Computed values

triclinic AgP10 (P-1) by r2SCAN+rVV10 => theoretical layer band gap 1.40 eV
wurtzite AlN (P63mc), Li on Al's site next to Li on Al's site by PBE0 (remark: the host may rearrange around Li_Al–Li_Al(0); Li_Al–Li_Al can rearrange into a lower defect) => binding energy (positive if they attract) (Li_Al(0) + Li_Al(0) → Li_Al–Li_Al(0)) 1.02 eV
tetragonal MgCdGe2P4 (I-4), (101) surface, terminated by a half-occupied layer of P, with Cd beneath, from the bulk band edges by r²SCAN => electron affinity 3.30 eV
α-selenium dioxide, (100) surface, O-terminated, with SeO2 beneath by r2SCAN+rVV10 => surface energy 0.45 J/m²
cubic spinel zinc gallate, Zn interstitial migration, ion charge: 2, path: the easiest by r2SCAN on a learned potential's paths => migration barrier 0.30 eV
rhombohedral MgB9N (R-3m), Mg vacancy hopping, ion charge: 2, path: the easiest by HSE06 on a learned potential's paths => migration barrier 1.12 eV
monoclinic SrZnV2O7 (P21/c), (10-1) surface, O-terminated, with ZnO and VO beneath by r²SCAN => surface energy 0.61 J/m²
Zn3O(SO4)2 (P21/m), interstitial Li, in the growth that favours it most by r2SCAN with HSE06 band edges (remark: further charges may be stable) => formation energy with Fermi level at valence band top (charge +1) -2.16 eV, formation energy with Fermi level at valence band top (charge 0) 2.92 eV
SrLa3Cr4O12 (Cm), (001) surface, ending in SrLaO2 over O by r²SCAN => work function 2.35 eV
hexagonal cesium nickel chloride (CsNiCl3) (P63/mmc), (10-10) surface, Cs-terminated, with Cl beneath, from the bulk band edges by HSE06 => electron affinity 2.17 eV
triclinic CrV3Se6 (P-1), (2-11) surface, terminated by 3 Se, with CrV3 beneath by r²SCAN => surface energy 0.48 J/m²
trigonal Ba2H3Br (P-3m1), (10-10) surface, terminated by a half-occupied layer of HBr, with BaH beneath by r²SCAN => outer atoms move out from slab middle (H) -0.45 Å, outer atoms move out from slab middle (Br) -0.21 Å
tetragonal AgCd2AlSe4 (I-42m), (001) surface, terminated by a half-occupied layer of Cd, with 2 Se beneath, from the bulk band edges by HSE06 => ionization potential 6.04 eV
BaMo2O2(P2O7)2 (P21/c) by r2SCAN+U => volume 13.3 Å³ per atom [measured: volume = 13.17 Å³/atom (diffraction)]
chalcopyrite copper gallium sulfide (I-42d), (102) surface, CuGaS2-terminated, with CuGaS2 beneath by r²SCAN => filled surface states above valence top 0.17 eV, tensile surface stress averaged over directions 0.3 N/m
orthorhombic Sr3AlP3 (Cmce), Al interstitial by DD-RSH-CAM (remark: further charges may be stable) => transition level above valence band (+3/+1) 1.41 eV, transition level below conduction band (+3/+1) 0.60 eV